First-principles data

At the r²SCAN level, hexagonal TiN (P6₃/mmc) shows a resistivity from phonons at 300 K (in the basal plane) of 28.34 μΩ cm, a resistivity from phonons at 300 K (along c) of 9.618 μΩ cm, an electron-phonon coupling constant λ of 0.353 and an electrons' mean free path at 300 K of 6.840 nm. Measurements on TiN (face-centred cubic, Fm-3m) find a resistivity of 25 μΩ cm (298 K).
At the DD-r2SCANH level, T-NbYO₄ shows a computed band gap of 6.16 eV. Measurements on NbYO4 (C2/c) find a band gap of 4.1 eV (powder, absorption edge and luminescence excitation).
According to r2SCAN+SOC, cubic antiperovskite InMn₃N has a density of states within about 0.2 eV of the Fermi level of 0.615 states/eV per atom, a largest spin moment on one atom of 3.533 μB and a largest orbital moment on one atom, in size of 0.014 μB.
According to r²SCAN, chalcopyrite MgGeAs₂ has a lowest optical phonon at the zone centre (negative if imaginary) of 76.94 cm⁻¹.
According to BEEF-vdW, trigonal InB₂AsSb₂ (P3m1) has a lowest optical phonon at the zone centre (negative if imaginary) of 23.70 cm⁻¹.
At the PBEsol level, C15 Cr₂Ti ((001)-plane biaxial strain: -3%) shows a volume of 12.6 Å³/atom. As measured, unstrained Cr2Ti (P63/mmc) has a volume of 14.05 Å³/atom (diffraction).
According to SevenNet-l3i5 (machine-learned potential), tetragonal Ti₂BaSrN₄ (P4mm) has a volume of 15.5 Å³/atom.
According to HSE06, cubic Mo₃HfN₄ (Pm-3m) (with the lattice vectors of HfTi₃N₄) has a density of states within about 0.2 eV of the Fermi level of 0.537 states/eV per atom.
According to HSE06, rhombohedral Al₂CaB₂O₇ (R32) has a computed smallest direct gap of 6.525 eV.
According to PBEsol, Ga2SbBi (I-42d) has a formation energy of -0.03 eV/atom.
According to r²SCAN, tetragonal In₄CuNi (P4/mmm) (remark: without LO-TO splitting) has a highest zone-center phonon of 189 cm-1.
According to LDA, monoclinic Sr₂CAs₂BrI (Cm) has a hole mass (harmonic mean over directions) of 0.501 m_e.
At the r²SCAN level, orthorhombic GeSi₂ (Imma) (at 4 GPa) (remark: without LO-TO splitting) shows a highest zone-center phonon of 528 cm-1.
According to r²SCAN, β-Sn (I41/amd) (+2.4% biaxial strain in the (100) plane, other dimensions held) has an electron-phonon coupling constant λ of 1.110 and an electrons' mean free path at 300 K of 6.154 nm. In experiments on unstrained Sn (I41/amd), the electron–phonon coupling constant is 0.72 (inversion of superconducting tunnelling spectra).
According to rigid-ion Morse (force field), monoclinic AlScO₃ (P2₁/m) (remark: without LO-TO splitting) has a highest zone-center phonon of 858 cm-1.
At the PET-OMat-S (machine-learned potential) level, rhombohedral Sn₂Pb₃SeTe₄ (R-3m) ((11-20)-plane biaxial strain: +1.6%) shows a volume of 34.0 Å³/atom.
At the PBEsol level, rhombohedral AuCa₂N (R-3m) shows a bulk modulus of 62 GPa.
According to PET-MAD-S 1.6 (machine-learned potential), trigonal Mo₆N (P-31m) has a lowest optical phonon at the zone centre (negative if imaginary) of -25.66 cm⁻¹.
At the r2SCAN+D3(BJ)-ATM level, monoclinic TlRb₅C₂O₆F₂ (Pm) (remark: doubtful: it includes the strain energy of another functional's geometry) shows a formation energy of -2.04 eV/atom.
According to rVV10, trigonal ZrHfSe₃Te (P3m1) ((0001)-plane biaxial strain: +2%) has a computed band gap of 0.00 eV.
According to PBEsol, monoclinic SnPb₄Se₅ (C2/m) has a shear modulus (Hill average) of 30.10 GPa, a Young's modulus (Hill average) of 76.11 GPa, a Poisson's ratio (Hill average) of 0.264, a longitudinal speed of sound in a polycrystal of 3.433 km/s, a transverse speed of sound in a polycrystal of 1.943 km/s and an elastic Debye temperature of 211.9 K.
At the HISS level, TiSi4C5 (R3m) shows a computed smallest direct gap of 2.671 eV.
According to HISS, trigonal VTe₂ (P-3m1) has a largest spin moment on one atom of 2.043 μB.
According to MACE-MPA-0 (machine-learned potential), HfNi5 (Cmmm) has a lowest optical phonon at the zone centre (negative if imaginary) of 113.5 cm⁻¹.
At the LDA level, HfTi2SiC4 (P3m1) (+1.6% biaxial strain in the (0001) plane) shows an energy relative to the unstrained cell of 4.238 meV/atom and a mean in-plane stress, positive in tension of 3.472 GPa.
According to PBEsol, Fr2KLaI6 (Fm-3m) has a volume of 52.1 Å³/atom.
According to MACE-MPA-0 (machine-learned potential), MgGe3S2Se2 (R-3m) has a lowest optical phonon at the zone centre (negative if imaginary) of 23.14 cm⁻¹.
At the HSE06 level, tetragonal Cd₄SbAsI₂ (I-4) shows a formation energy of -0.41 eV/atom.
According to PBEsol, orthorhombic InTi₂Hf₃ (Cmmm) has a lowest optical phonon at the zone centre (negative if imaginary) of 97.64 cm⁻¹.
According to LDA, cubic WVNbTi (F-43m) (at 4.5 GPa) has a density of states within about 0.2 eV of the Fermi level of 1.517 states/eV per atom and a mean Fermi velocity of 4.151 10⁵ m/s.
At the PBEsol level, tetragonal Co₂Ba₂OSe₂F₂ (I4/mmm) shows a volume of 17.7 Å³/atom.
At the PBEsol level, orthorhombic ZnCd₂Mg₂Te₅ (Imm2) shows a volume of 32.5 Å³/atom.